Lu$_{3}$AlO$_{6}$ (space group R$\bar{3}$) / hybrid DFT (HSE06) / calculated direct band gap: 6.31 eV / calculated E$_{g}$^SOC: 6.11 eV
Li2Zr5O2 (space group R3m) / DFT (r2SCAN) / volume: 15.9 Å^3/atom
Cs$_{2}$AsSe$_{2}$ (space group C2/m) / r2SCAN+rVV10 / volume: 38.5 Å^3/atom
HfTaNbC$_{3}$ (space group Imm2) / DFT (r2SCAN) / B$_{0}$: 299 GPa
Ca$_{2}$RuO$_{4}$ (001) surface (space group Pbca) / DFT (r2SCAN) / surface energy: 0.83 J/m2
KTl$_{3}$Cr$_{2}$V$_{2}$Cl$_{10}$F$_{2}$ (space group P1) / hybrid DFT (HSE06) / calculated band gap: 2.72 eV
ThP (100) surface (space group Fm$\bar{3}$m) / the study of adsorption in HSE06+D4 (starting from r2SCAN's structures) / adsorption energy of hydrogen from HSE06 with the D4 dispersion correction: 0.24 eV / HSE06-D4 adsorption energy of CO: -0.60 eV / HSE06+D4 adsorption energy difference ΔE_H* − ΔE_CO*: 0.84 eV
Mg$_{8}$Zn$_{3}$GaSe$_{12}$ (space group Cm) / DFT (r2SCAN) (remark: or more) / m$_{h}$* along the heaviest direction: 50 m₀
Ba₆BiAl(BO₃)₆ (space group P3̄m1) / r2SCAN+rVV10 / volume: 13.3 Å^3/atom
CaY$_{2}$Ir$_{2}$GeSi$_{2}$ (010) surface (space group Cmcm) / DFT (r2SCAN) / work function: 2.95 eV
K$_{6}$Bi$_{2}$O (001) surface (space group C2/m) / r2SCAN+rVV10 / surface energy: 0.40 J/m2
Cd3W4Se8Cl6 (space group P312), interstitial H / r2SCAN+rVV10, against HSE06's band edges / donor energy level below the bottom of the conduction band: 0.95 eV / acceptor charge transition level referenced to the VBM: 1.08 eV / depth of the deepest CTL from the closest band edge: 0.95 eV / formation energy of interstitial H⁺ with the Fermi level at the valence band maximum: 0.70 eV
CaIrZn (space group Cmcm) / DFT (r2SCAN) / elastic shear modulus: 39 GPa / elastic modulus: 102 GPa
MgGeV2O8 (space group C2/m) / hybrid DFT (HSE06) / formation energy: -2.27 eV per atom
Tl3Hf2Zr4N4 (space group P-6m2), (0001) surface / DFT (r2SCAN) / surface energy: 0.59 J/m2
Cr$_{5}$S$_{9}$ (space group R$\bar{3}$m) / DFT (r2SCAN) / formation energy: -0.85 eV per atom
LiCuO$_{2}$ (space group P$\bar{4}$m2) / r2SCAN+U+rVV10 / formation energy: -1.20 eV per atom
Ti$_{8}$Ru$_{13}$Ge$_{7}$ (space group R3m) / DFT (r2SCAN) / formation energy: -0.73 eV per atom
CuGaTeSe (space group I2$_{1}$2$_{1}$2$_{1}$) / hybrid DFT (HSE06) / calculated direct band gap: 1.23 eV [observed: CuGaTeSe (I-42d): band gap = 1.4 eV (film, optical transmittance and reflectance)]
Sr$_{2}$BeAs$_{2}$ (space group P4$_{2}$/mcm) / r2SCAN+rVV10 / ρ$_{calc}$: 4.46 g/cm3 / crystal binding energy relative to isolated atoms: 3.84 eV per atom
Y2Se3 (space group P-3m1) / G0W0@r2SCAN (with r2SCAN's spin-orbit coupling added) / calculated G0W0+SOC direct band gap: 3.63 eV / calculated minimum direct gap minus fundamental gap from G0W0 with spin-orbit coupling: 0.74 eV
Gd$_{2}$O$_{2}$(SO$_{4}$) (space group C2/c) / HSE06, on the structure from r2SCAN / ε$_{∞}$: 3.46
K3Bi2(AsO4)3 (space group C2/c) / DFT (r2SCAN) / elastic shear modulus: 30 GPa / elastic modulus: 74 GPa
PdAu$_{4}$ (space group I4/m) / DFT (r2SCAN) / ρ$_{calc}$: 17.52 g/cm3 / E$_{compound}$ − E$_{competing}$ phases: -1 meV per atom / crystal binding energy relative to isolated atoms: 3.61 eV per atom / DOS at the Fermi level: 0.29 per eV per atom
Na$_{2}$Th$_{2}$Ir$_{5}$Si$_{5}$ (space group P4/nmm) / r2SCAN+rVV10 / formation energy: -0.93 eV per atom
Cu$_{2}$BeSiTe$_{4}$ (space group I$\bar{4}$) / DFT (r2SCAN) / electronic part of the relative permittivity at the r²SCAN level: 10.48
In$_{3}$(PO$_{4}$)$_{2}$ (space group I$\bar{4}$3d) / DFT (r2SCAN) / net magnetization: 0.00 μB per atom
W$_{7}$TcSi$_{2}$ (space group Pmma) / DFT (r2SCAN) / elastic shear modulus: 165 GPa / elastic modulus: 417 GPa
Ba$_{7}$MgIr$_{8}$F$_{48}$ (space group P1) / DFT (r2SCAN) (remark: with spin-orbit coupling) / E$_{compound}$ − E$_{competing}$ phases: 31 meV per atom
Pd$_{3}$S$_{2}$ (10$\bar{1}$1) surface (space group R32) / RPBE / surface energy: 0.32 J/m2
Ac$_{2}$AsSe (space group P4/mmm) / DFT (r2SCAN) / ρ$_{calc}$: 7.79 g/cm3 / E$_{compound}$ − E$_{competing}$ phases: 12 meV per atom / crystal binding energy relative to isolated atoms: 5.13 eV per atom / DOS at the Fermi level: 0.34 per eV per atom
K2ZnNiO4 (space group P2/c) / hybrid DFT (HSE06) / calculated band gap: 2.34 eV